Simulation summary

Q: What does the RPA on the volume (on r²SCAN's orbitals) give for VO (Pmmn)?
A: The RPA atomic volume is 9.82 Å3/atom.
In experiments on VO (Fm-3m), the volume is 8.57 Å³/atom (diffraction).

Q: What does r²SCAN give for orthorhombic SiS<sub>2</sub>?
A: The formation energy per atom is -0.8 eV atom⁻¹.
Experiment gives it a formation enthalpy of -0.8658 eV/atom (298 K).

Task: estimate the r²SCAN result for CoGeO<sub>3</sub> (C2/c, #15).
Answer: cell volume per atom 11 Å3/atom
Experimentally, it has a volume of 11.11 Å³/atom (diffraction).

Q: What does diffusion Monte Carlo on cohesion (with LDA's fixed nodes, against r²SCAN) give for the strontium magnesium oxide Sr<sub>3</sub>MgO<sub>4</sub> (Amm2, #38)?
A: The DMC correction to E<sub>coh</sub> is -0.11 eV atom⁻¹.